Computed values

According to PBEsol, Y4NS3 (space group I4/mmm) (remark: without LO-TO splitting) has a top zone-centre optical mode of 395 1/cm.
At the r²SCAN level, rutile SnO2 (space group P42/mnm) (remark: without LO-TO splitting) shows a top zone-centre optical mode of 764 1/cm. In the lab, it shows a highest zone-centre phonon of 773 cm⁻¹ (rutile (cassiterite), Raman).
At the SevenNet-0 (machine-learned potential) level, SrRhGe3 (space group I4mm) (at 5 GPa) (remark: without LO-TO splitting) shows a top zone-centre optical mode of 230 1/cm.
At the PET-OMAD-S+D3(BJ) (machine-learned potential) level, Al2SeSCl2 (space group P-1) (remark: doubtful: it relaxed to a cell whose proportions differ from the given one's by over 8%; without LO-TO splitting) shows a top zone-centre optical mode of 546 1/cm.
At the PBEsol level, Al3Cu2NiScY2 (space group Amm2) (remark: without LO-TO splitting) shows a top zone-centre optical mode of 314 1/cm.
At the PET-MAD-S 1.6 (machine-learned potential) level, AlGa4InN6 (space group P3m1) (remark: without LO-TO splitting) shows a top zone-centre optical mode of 773 1/cm.
According to r²SCAN, GaInZn2Ag4 (space group Cmmm) (remark: without LO-TO splitting) has a top zone-centre optical mode of 171 1/cm.
According to r²SCAN, La2Ca3 (space group R-3m) (under 6 GPa pressure) (remark: without LO-TO splitting) has a top zone-centre optical mode of 198 1/cm.
At the LDA level, GaAsS4 (space group I-4) (remark: doubtful: it relaxed to a cell whose proportions differ from the given one's by over 8%; without LO-TO splitting) shows a top zone-centre optical mode of 400 1/cm.
According to PET-OMat-S (machine-learned potential), MgBa2S3 (space group P-3m1) (same cell size and shape as Sr2MgS3) (remark: without LO-TO splitting) has a top zone-centre optical mode of 317 1/cm.
According to r²SCAN, Zn4Hg3CdSe8 (space group P3m1) (remark: without LO-TO splitting) has a top zone-centre optical mode of 235 1/cm.
According to PET-OMAD-S (machine-learned potential), PtW (space group Pmma) (remark: without LO-TO splitting) has a top zone-centre optical mode of 177 1/cm.
At the HSE12s level, ZrPb (space group Cmcm) (remark: without LO-TO splitting) shows a top zone-centre optical mode of 190 1/cm.
According to SevenNet-l3i5+D3(BJ) (machine-learned potential), Sr2ScO3Cl (space group P4/nmm) (remark: without LO-TO splitting) has a top zone-centre optical mode of 652 1/cm.
At the SevenNet-l3i5+D3(BJ) (machine-learned potential) level, AsOF (space group P-1) (remark: without LO-TO splitting) shows a top zone-centre optical mode of 678 1/cm.
At the HSE06 level, HfRb2Cl2I4 (space group C2/m) (under uniaxial strain of +0.5% in the [100] direction) (remark: without LO-TO splitting) shows a top zone-centre optical mode of 289 1/cm.
At the HSE06 level, hexagonal close-packed Ir (remark: without LO-TO splitting) shows a top zone-centre optical mode of 193 1/cm.
According to HSE06, CaF2-type Al2Pt (remark: without LO-TO splitting) has a top zone-centre optical mode of 296 1/cm.
At the PET-OMat-S (machine-learned potential) level, GaIn4BAs6 (space group C222) (remark: without LO-TO splitting) shows a top zone-centre optical mode of 471 1/cm.
According to PBEsol, KCaI2Br (space group P1) (+3% biaxial strain in the (001) plane) (remark: without LO-TO splitting) has a top zone-centre optical mode of 188 1/cm.
According to PBEsol, AuZn2Ga (space group R3m) (remark: without LO-TO splitting) has a top zone-centre optical mode of 187 1/cm.
According to BEEF-vdW, SnPdYLi (space group F-43m) (remark: without LO-TO splitting) has a top zone-centre optical mode of 232 1/cm.
According to PET-MAD-S 1.6 (machine-learned potential), GeV3C3Sn (space group Amm2) (remark: without LO-TO splitting) has a top zone-centre optical mode of 664 1/cm.
According to HISS, Ag8Al (space group I4/mmm) (remark: without LO-TO splitting) has a top zone-centre optical mode of 186 1/cm.
According to PET-MAD-S 1.6 (machine-learned potential), AlGa2In3As6 (space group P3m1) (remark: without LO-TO splitting) has a top zone-centre optical mode of 368 1/cm.
According to r²SCAN, CdZn3Se4 (space group Amm2) (remark: without LO-TO splitting) has a top zone-centre optical mode of 224 1/cm.
At the HSE06 level, NbYP2 (space group R-3m) (remark: without LO-TO splitting) shows a top zone-centre optical mode of 366 1/cm.
At the r²SCAN level, AlIrRuHf (space group F-43m) (under uniaxial strain of +1% in the [111] direction) (remark: without LO-TO splitting) shows a top zone-centre optical mode of 287 1/cm.
According to PBEsol, BaScCu2Si2 (space group P-3m1) (remark: without LO-TO splitting) has a top zone-centre optical mode of 317 1/cm.
At the optB88-vdW level, ZnBiAsSe (space group R3m) (remark: without LO-TO splitting) shows a top zone-centre optical mode of 218 1/cm.
According to PBEsol, AlSc5YN7 (space group R3m) (under uniaxial strain of -3% in the [1-100] direction) (remark: without LO-TO splitting) has a top zone-centre optical mode of 678 1/cm.
At the r²SCAN level, SrBa2O3 (space group Immm) (under uniaxial strain of -1.5% in the [010] direction) (remark: without LO-TO splitting) shows a top zone-centre optical mode of 322 1/cm.